MACE-MPA-0 (machine-learned potential) predicts that Pb3ZrPtS7 (I4mm) has a formation energy from the elements of -0.52 eV per atom.

SCC-DFTB (tight binding) gives R8 Si (R-3) (at 7.5 GPa) (remark: without LO-TO splitting) a highest-frequency Γ mode without LO–TO splitting of 514 cm^-1. In the lab, Si (Fd-3m) at ambient pressure shows a highest zone-centre phonon of 520 cm⁻¹ (Raman scattering).

DFT (PBEsol) gives TaRuRhCo (Pmmm) (+3% strain applied along the [010] axis) a density of states within about 0.2 eV of the Fermi energy of 0.924 states/eV per atom, an average Fermi velocity of 3.732 10⁵ m/s, an E_strain of 9.334 meV/atom and an axial stress under uniaxial loading (tensile positive) of 7.479 GPa.

DFT (PBEsol) gives In2Ga3BSb6 (Pmm2) a crystal density of 5.755 g/cc, an average nearest-neighbor distance ⟨dNN⟩ of 2.556 angstrom, a lattice parameter along the a axis of 4.287 angstrom, a lattice parameter b of 13.06 angstrom, a unit cell dimension c of 6.080 angstrom and an average distance from the B site to its 4 nearest neighbors of 2.379 angstrom.

DFT-LDA gives RuSi2 (Fm-3m) a density of states within about 0.2 eV of the Fermi energy of 0.727 states/eV per atom and an average Fermi velocity of 5.747 10⁵ m/s.

DFT (PBEsol) predicts that GeTi3O8 (R3m) (+3.6% biaxial (0001) strain at constant perpendicular cell length) has an electron effective mass of 1.36 m_0.

PET-MAD-S 1.6 (machine-learned potential) predicts that Ti3WIrCu5 (Amm2) (6 GPa) has an atomic volume of 13.2 Å³ per atom.

DFT (PBEsol) gives PtCoO2 delafossite (-3% strain applied along the [11-20] axis) (remark: doubtful) an E_strain of 8.883 meV/atom.

DFT (PBE) predicts that Zr3Ag4Ge2 (P-62m) (biaxially strained by -1% in the (0001) plane) has a (0001) out-of-plane strain of 1.614 %.

DFT (PBEsol) gives RuCo3Si4 (R3) (+1.5% biaxial strain in the (10-10) plane) a magnetization M of 0.11 μB per atom.

DFT (PBE) predicts that ScAlSb2 (P3m1) (at 4 GPa) has a lattice parameter along the a axis of 4.338 angstrom, a unit cell dimension c of 7.506 angstrom, a crystal density of 4.283 g/cc, an average nearest-neighbor distance ⟨dNN⟩ of 2.668 angstrom and an average distance from the Sb site to its 4 nearest neighbors of 2.714 angstrom.

PBE+D3(BJ) predicts that ordered BiSbSe1.5Te1.5 (R3m) has a calculated band gap of 0.21 eV.

DFT (PBEsol) predicts that SnGeSi (P-3m1) (-0.75% strain applied along the [11-20] axis) has an atomic volume of 25.3 Å³ per atom.

PBE+D3(BJ) predicts that ordered InTe0.5Se0.25S0.25 (P3m1) has a formation energy from the elements of -0.36 eV per atom.

rigid-ion Morse (force field) predicts that theta-alumina (biaxially strained by +2% in the (001) plane) (remark: without LO-TO splitting) has a highest-frequency Γ mode without LO–TO splitting of 914 cm^-1. In experiments on unstrained Al2O3 (corundum, R-3c), the highest zone-centre phonon is 751 cm⁻¹ (ceramic, Raman backscattering).

DFT (PBE) predicts that CsCu2Cl3 (Cmcm) (on the lattice of CsCu2Br3) has an average nearest-neighbor distance ⟨dNN⟩ of 2.552 angstrom and a mean distance between the Cl site and its first-shell neighbors of 2.428 angstrom.

r2SCAN meta-GGA gives ordered ScIn0.5Ga0.5O3 (P-3m1) (remark: doubtful: it includes the strain energy of another functional's geometry) a formation energy from the elements of -2.73 eV per atom.

DFT (PBEsol) predicts that AlBN2 (R3m) (-0.5% strain applied along the [0001] axis) has an E_strain of 0.439 meV/atom and an axial stress under uniaxial loading (tensile positive) of -3.220 GPa.

DFT (PBE) predicts that ordered Sn0.5Ge0.5Te (C2/m) (biaxially strained by -0.75% in the (100) plane) has an E_strain of 0.663 meV/atom and a mean biaxial stress (tension positive) of -0.481 GPa.

DFT (PBE) gives ordered Mg0.5Hg1.5PbS3 (P4/mmm) a formation energy from the elements of -0.34 eV per atom.

revTPSS gives ordered In0.25Ga0.75Se (P3m1) (remark: doubtful: it includes the strain energy of another functional's geometry) a formation energy from the elements of -0.53 eV per atom.

r2SCAN meta-GGA gives ordered ZnS0.25Se0.5Te0.25 (P3m1) (biaxially strained by +2.4% in the (0001) plane) an atomic volume of 24.1 Å³ per atom.

GW (G₀W₀@PBE) gives CuAu-ordered GaP0.5As0.5 a calculated min. direct gap of 1.878 eV. Experimentally, GaP0.5As0.5 (alloy, F-43m) has a smallest direct gap of 2.04 eV (polycrystal, 1e+17 carriers per cm³, 300 K, electroreflectance).

DFT (PBE) gives Ni3Au2Cd3 (Pmmm) a maximum first-shell Ni–neighbour separation r_max of 2.943 angstrom.